DFT results

At the optPBE-vdW level, Ca2AuPd in P4/mmm shows a lowest optical phonon at the zone centre (negative if imaginary) of 39.39 cm⁻¹.
According to r2SCAN, Sr$_2$HfZrO$_6$ in Cm, No. 8 has a mean distance from Hf to its 6 nearest neighbours of 2.112 Å.
At the PBEsol level, Cs$_2$MoOI$_5$ in I4mm, No. 107 (remark: not the ground state) shows a formation energy of -1.24 eV per atom.
According to r2SCAN, ZrWS2Te2 in P3m1 (at 2 GPa) has a density of states within about 0.2 eV of the Fermi level of 0.329 states/eV per atom.
At the PBEsol level, InAl5N4As2 in R3 (remark: without LO-TO splitting) shows a highest zone-center phonon frequency of 797 cm⁻¹.
According to PBEsol, In$_4$NAs$_2$Bi in R3m, No. 160 (constrained to the In$_4$NAs$_2$Sb lattice) has a density of states within about 0.2 eV of the Fermi level of 0.169 states/eV per atom.
According to PBEsol, Y2RuNi in P4/mmm (remark: doubtful) has a mean Fermi velocity of 4.075 10⁵ m/s.
At the SevenNet-0 (machine-learned potential) level, CuPt-ordered InAlP2 in R3m (at 2 GPa) shows a volume of 22.9 Å³ per atom.
According to MACE-MPA-0 (machine-learned potential), PdPtNi$_2$GeSi in P4mm, No. 99 has a volume of 13.4 Å³ per atom.
According to GFN1-xTB (tight binding), Nb$_8$Al in Fmmm, No. 69 has a volume of 17.5 Å³ per atom.
At the RS-DDH level, Ca$_2$InSbO$_6$ in C2/m, No. 12 (biaxial ε$_∥$ = -1.6%, (100) plane) shows a calculated smallest direct gap of 5.002 eV. In experiments on unstrained Ca2InSbO6 (P21/c), the band gap is 4.5 eV (powder, diffuse reflectance).
At the PBEsol level, RbCsMgBr4 in I4mm shows a volume of 34.7 Å³ per atom.
According to HLE17, Zr$_2$TiSiO$_8$ in C222, No. 21 (remark: doubtful) has a mean electron effective mass of 6.61 electron masses.
At the SCAN level, VRu$_2$Zn in P4/mmm, No. 123 (uniaxially strained by -0.5% along [110]) shows a density of states within about 0.2 eV of the Fermi level of 0.634 states/eV per atom and a mean Fermi velocity of 3.712 10⁵ m/s.
According to r2SCAN, zinc-blende CdS (uniaxially strained by -1% along [001]) (remark: without LO-TO splitting) has a highest zone-center phonon frequency of 230 cm⁻¹. Experimentally, CdS (F-43m) has a highest zone-centre phonon of 246 cm⁻¹ (film, 4.1 nm, 100 K, in situ resonant Raman).
At the GW (G0W0 from PBEsol) level, GeBi$_4$Te$_7$ in P-3m1, No. 164 (uniaxially strained by -2.4% along [11-20]) shows a calculated band gap of 0.80 eV. Experiment gives unstrained GeBi4Te7 (P-3m1) a band gap of 0.21 eV (powder, temperature dependence of resistivity in the intrinsic region).